Computed values

crystal & space group & system & functional & remark & result & experimental value \\
\hline
CuInSe2 & P-4m2 & - & HSE06 hybrid DFT & - & mean atomic volume 25 A^3/atom & CuInSe2 (I-42d): volume = 24.30 Å³/atom (293 K, diffraction) \\
CaZnP & C2/m & - & SCAN & - & me* 0.46 m0 & - \\
intermetallic Ti₄GaCuZn₆ & P2/c & 2/2 SL & DFT (PBEsol) & - & DOS near EF (about ±0.4 eV) 0.759 states/eV per atom; degree of spin polarisation around EF -16.14 %; max. atomic spin moment ms 0.944 μB & - \\
intermetallic Ni₂Al & I4/mcm & - & DFT (PBEsol) & - & ΔEf -0.2 eV/atom & - \\
Zr₄TeSe & C2/m & - & HSE06 hybrid DFT & - & ΔEf -0.8 eV/atom & - \\
RbK₂Cu₃P₂ (rubidium potassium copper phosphide) & R3̄m & - & DFT (PBEsol) & - & ΔEf -0.3 eV/atom & - \\
Pd₂TeSeS₂ & P2₁ & 4/4 SL & DFT (PBEsol) & - & calculated density 6.349 g/cm³; mean nearest-neighbor separation 2.331 Å; a-axis lattice constant 7.605 Å; unit cell dimension b 5.834 Å; lattice parameter c 11.40 Å; β (conventional cell) 90.20 deg & - \\
intermetallic FeCo₃Al₂ & P4/mmm & - & DFT-LDA & doubtful: it includes the strain energy of another functional's geometry & ΔEf -0.4 eV/atom & - \\
Hg4SrBiAs & R-3m & 2 + 2 superlattice & r2SCAN meta-GGA & - & DOS near EF (about ±0.4 eV) 0.318 states/eV per atom & - \\
intermetallic CuAl₅ & P4/mmm & - & r2SCAN meta-GGA & - & DOS near EF (about ±0.4 eV) 0.345 states/eV per atom & - \\
L12 Ni₃Ge & - & - & MACE-MPA-0 (machine-learned potential) & - & mean atomic volume 11 A^3/atom & - \\
ZrTiTe₂ (zirconium titanium telluride) & P6̄m2 & 3/3 SL & r2SCAN meta-GGA & - & optical reflectivity at a wavelength of 589 nm 44.61 %; real refractive index (589 nm) 3.465; extinction coefficient at 589 nm 2.256; real refractive index (193 nm) 1.855; extinction coefficient at 193 nm 2.143 & - \\
intermetallic Zn₃Ir₃Co₂ & Pmmn & 2/2 SL & DFT (PBEsol) & doubtful & calculated density 14.36 g/cm³; mean nearest-neighbor separation 2.597 Å; a-axis lattice constant 3.741 Å; unit cell dimension b 7.517 Å; lattice parameter c 7.326 Å; mean nearest-neighbour (NN) distance of iridium for a coordination number of 12 2.625 Å & - \\
BaPdAgBiSb & P4/nmm & 1/1 SL & DFT (PBEsol) & - & ΔEf -0.6 eV/atom & - \\
MoAs2 & P63/mmc & - & sX-LDA & - & calculated electronic band gap 0.0 eV & MoAs2 (C2/m): band gap = 0 eV (a metal, no gap) \\
intermetallic SrCaAu₂Zn₂ & Pmc2₁ & 1/1 SL & r2SCAN meta-GGA & - & ΔEf -0.6 eV/atom & - \\
NbAsP & P2/c & 2/2 SL & r2SCAN meta-GGA & - & mean atomic volume 17 A^3/atom & - \\
Tl₂Ag₂SeS & P2₁/m & 2/2 SL & r2SCAN meta-GGA & - & ΔEf -0.3 eV/atom & - \\
PbSeS & P21212 & 2 + 2 superlattice & DFT-LDA & - & median of the energy distribution of optical transitions 2.666 eV & - \\
SiGeS₄ & Pc & 2/2 SL & GW (G0W0 from r2SCAN) & - & calculated electronic band gap 4.4 eV & - \\
intermetallic Sc₄Hf₂TlIn & P4/mmm & 1/1 SL & DFT (PBEsol) & - & K0 80 GPa & - \\
Pd₃Se (palladium selenide) & Cmcm & - & r2SCAN meta-GGA & - & calculated density 9.923 g/cm³; mean nearest-neighbor separation 2.437 Å; a-axis lattice constant 7.686 Å; unit cell dimension b 5.583 Å; lattice parameter c 6.212 Å; mean nearest-neighbour (NN) distance of selenium for a coordination number of 6 2.450 Å & - \\
TaNbCo4 & F-43m & 1 + 1 superlattice & r2SCAN meta-GGA & - & ΔEf 0.0 eV/atom & - \\
HfNbPt₂Si₂ (hafnium niobium platinum silicide) & Pmn2₁ & - & r2SCAN meta-GGA & - & DOS near EF (about ±0.4 eV) 0.433 states/eV per atom & - \\
TaTiSi₂ (tantalum titanium silicide) & Pmc2₁ & 2/2 SL & r2SCAN meta-GGA & - & DOS near EF (about ±0.4 eV) 0.477 states/eV per atom & - \\
intermetallic CaPd₂Al & Pmmn & - & r2SCAN meta-GGA & - & ΔEf -0.8 eV/atom & - \\
Li₂TaNbO₄ (lithium tantalum niobium oxide) & P3̄m1 & 2/2 SL & DFT (PBEsol) & - & ΔEf -2.5 eV/atom & - \\
MoWO6 & P3 & 2 + 2 superlattice & DD-r2SCANH & - & calculated electronic band gap 3.8 eV & - \\
intermetallic BaPd₂Ga & R3̄m & - & r2SCAN meta-GGA & doubtful & lattice parameter c 16.77 Å & - \\
ScGaInAlN₄ & Pm & 1/1 SL & PET-OMAD-S+D3(BJ) (machine-learned potential) & - & ΔEf -1.0 eV/atom & - \\
intermetallic Ta₆FeRu & Amm2 & 1/1 SL & optB86b-vdW & doubtful: it includes the strain energy of another functional's geometry & ΔEf -0.1 eV/atom & - \\
AuRhS₂ (gold rhodium sulfide) & P2/c & - & DFT (PBEsol) & doubtful: the gap is so narrow that the bands may be crossed or inverted & calculated electronic band gap 0.1 eV & - \\